formula, space group, system, theory, result, observed
CrCl2 (chromium(II) chloride), "Pnnm, #58", -, HSEsol, Cr spin moment 3.40 μB, "ordered moment 3.86 μB (distorted rutile, for Cr)"
spinel FeCr2S4, Fd-3m, -, RPBE, volume 18.1 Å^3/atom, volume 17.85 Å³/atom (diffraction)
Tl4Ta2S11, "P-1, #2", -, r²SCAN+D4, formation enthalpy -0.69 eV atom⁻¹, -
calcite-type magnesium carbonate, -, -, HSE06+D3, electronic dielectric constant 2.63, -
Cd12Ge17B8O58, "P-4, #81", -, PBE0, calculated energy band gap 4.59 eV, Cd12Ge17B8O58 (phase not stated): band gap 4.27 eV (powder)
Ag2VI3O11, "Pbca, #61", -, "HSE06, corrected for spin-orbit coupling", calculated minimum direct band gap 2.69 eV, -
orthorhombic palladium diselenide, "Pbca, #61", -, r²SCAN0, calculated energy band gap 2.08 eV, band gap 0.4 eV (distorted pyrite-type orthorhombic)
GdFeO3-type YTiO3, -, -, rev-vdW-DF2, formation enthalpy -3.43 eV atom⁻¹, -
C15 ZrV2, Fd-3m, -, optB86b-vdW, net magnetization 0.00 μB/atom, -
Li3N, P6/mmm, -, DFT (r2SCAN), formation enthalpy -0.44 eV atom⁻¹, "formation enthalpy -164 kJ/mol, or -0.425 eV/atom"
LaVO4 (lanthanum vanadate), "P21/c, #14", -, BLYP, length of lattice vector a 6.864 Å; b-axis lattice constant 7.424 Å; lattice parameter c 8.568 Å; lattice parameter β 125.64 °, "b = 7.281, c = 6.722 Å (monoclinic (monazite type), powder, P21/n setting, XRD reference data, on the paper's own axes)"
2H-molybdenum diselenide, "P63/mmc, #194", -, DFT (r2SCAN), elastic stiffness coefficient c33 20.5 GPa; elastic stiffness coefficient c44 7.6 GPa; elastic stiffness coefficient c66 64.8 GPa, "C33 54.9 GPa (femtosecond pump-probe), C44 18.8 GPa (single crystal, micro-Brillouin light scattering), C66 71 GPa (single crystal, micro-Brillouin light scattering)"
L12 HfRh3, -, -, BEEF-vdW, length of lattice vector a 3.960 Å, a = 3.916 Å (Cu3Au type)
klockmannite CuSe, P63/mmc, on the r2SCAN structure, RPA, cohesive energy (Ec) 3.01 eV atom⁻¹, cohesive energy 603 kJ/mol (heats of formation)
Ca3Cr2Si3O12, "Ia-3d, #230", -, "PBEsol, Reuss's bound at 300 K, on the crystal relaxed again in that", K0 149 GPa, "bulk modulus 162 GPa (uvarovite, powder, isothermal, static compression)"
Ba2Cu3O4Cl2, "I4/mmm, #139", -, BLYP, Cu spin moment 0.41 μB, "ordered moment 0.58 μB (for Cu, 5 K, neutron powder diffraction)"